A (001)-oriented surface of FeTi$_{2}$S$_{2}$Se$_{2}$ in C2/m (15.7-Å-thick slab) was studied in DFT-PBE (remark: doubtful), where its E$_{vac}$ − E$_{F}$ equals 4.8 eV.
A thin (111)-oriented layer of Sc (~8 Å thick) was studied in MS2, where its E$_{vac}$ − E$_{F}$ equals 3.8 eV.
The (100) surface of Zn2Al5 in C2/m (9.4 Å film) was studied in DFT-PBE, where its E$_{vac}$ − E$_{F}$ equals 4.0 eV.
A (100)-oriented surface of GdCuAs$_{2}$ in P4/nmm (5.9-Å-thick slab) was studied in DFT-PBE, where its E$_{vac}$ − E$_{F}$ equals 4.3 eV.
A (010)-oriented surface of TiIrO$_{4}$ in Cmmm (6.5-Å-thick slab) was studied in DFT-PBE, where its E$_{vac}$ − E$_{F}$ equals 6.0 eV.
A (100)-oriented surface of ordered CoGe$_{0.5}$Si$_{0.5}$ in P2$_{1}$ (13.6-Å-thick slab) was studied in DFT-PBE, where its E$_{vac}$ − E$_{F}$ equals 4.5 eV.
A (11$\bar{2}$0)-oriented surface of CdSnTe$_{2}$ in R$\bar{3}$m (6.7-Å-thick slab) was studied in optB86b-vdW, where its E$_{vac}$ − E$_{F}$ equals 4.8 eV.
Within DFT-PBEsol, a (100)-oriented surface of CoNiSi$_{4}$ in P4/nmm (3.8-Å-thick slab) is found to have an E$_{vac}$ − E$_{F}$ of 4.7 eV.
Within DFT-PBEsol, a (10$\bar{1}$0)-oriented surface of NiAs-type NiBi (14.2-Å-thick slab) is found to have an E$_{vac}$ − E$_{F}$ of 4.2 eV.
A (001)-oriented surface of HgSb$_{4}$ in P2$_{1}$/c (19.1-Å-thick slab) was studied in DFT-PBEsol, where its E$_{vac}$ − E$_{F}$ equals 4.4 eV.
Within DFT-PBE, a (010)-oriented surface of ordered NiGe$_{0.5}$Si$_{0.5}$ in Pmc2$_{1}$ (11.5-Å-thick slab) is found to have an E$_{vac}$ − E$_{F}$ of 4.3 eV.
Within DFT (LDA), a nanosheet of TaTe$_{2}$ in R$\bar{3}$m (3-layer-thick film) is found to have an E$_{vac}$ − E$_{F}$ of 4.7 eV.
A sheet of rhombohedral graphite (C) in R-3m (1 layer) was studied in r2SCAN+rVV10 (remark: doubtful), where its E$_{vac}$ − E$_{F}$ equals 4.3 eV. Experiment gives C (graphene monolayer, P63/mmc) a work function of 4.63 eV (monolayer, ultraviolet photoelectron spectroscopy).
Within DFT (LDA), a (100)-oriented surface of Ca$_{3}$GaAl$_{2}$Sb in Imm2 (4.3-Å-thick slab) is found to have an E$_{vac}$ − E$_{F}$ of 3.7 eV.
Within DFT-r2SCAN, a (111) film of TiPt3 (about 9 Å thick) is found to have an E$_{vac}$ − E$_{F}$ of 5.3 eV.
A (001)-oriented surface of MoPt2-type VPt$_{2}$ (4.2-Å-thick slab) was studied in rev-vdW-DF2, where its E$_{vac}$ − E$_{F}$ equals 5.7 eV.
A (111) film of Fe3Pt (about 9 Å thick, with Ni for the outermost Fe) was studied in DFT-PBE, where its E$_{vac}$ − E$_{F}$ equals 4.9 eV.
A nanosheet of TaSeTe in R3m (4-layer-thick film) was studied in DFT-PBEsol (remark: doubtful), where its E$_{vac}$ − E$_{F}$ equals 5.3 eV.
Within DFT-PBEsol, the (311) surface of Nb in Im-3m (4.5 Å film) is found to have an E$_{vac}$ − E$_{F}$ of 3.8 eV. In the lab, the (311) surface of Nb (Im-3m) shows a work function of 4.29 eV ((311) face).
The (11-20) surface of ZrMoN2 in P-6m2 (8.9 Å film) was studied in DFT-PBEsol, where its E$_{vac}$ − E$_{F}$ equals 3.8 eV.
A (001)-oriented surface of ZrNbP in Pnma (8.2-Å-thick slab) was studied in DFT-PBEsol, where its E$_{vac}$ − E$_{F}$ equals 4.1 eV.
A thin (010)-oriented layer of Ga (~12 Å thick) was studied in PBE+D3(BJ), where its E$_{vac}$ − E$_{F}$ equals 4.4 eV.
Within DFT-PBEsol, the (110) surface of WP2 in C2/m (8.7 Å film) is found to have an E$_{vac}$ − E$_{F}$ of 4.9 eV.
A (010)-oriented surface of Ti$_{3}$MoN$_{2}$ in Imm2 (6.2-Å-thick slab) was studied in DFT-PBEsol, where its E$_{vac}$ − E$_{F}$ equals 3.6 eV.